Compound  Space group  System  Functional  Volume [Å³ per atom]  expt.
HfGeO₄  I4₁/amd  -  DFT (r2SCAN)  11.5  HfGeO4 (I41/a): volume = 10.34 Å³/atom (diffraction)
Ba₃Zr₂PbO₉  P-3m1  -2.25% biaxial strain in the (0001) plane  MACE-MPA-0 (machine-learned potential)  15.3  -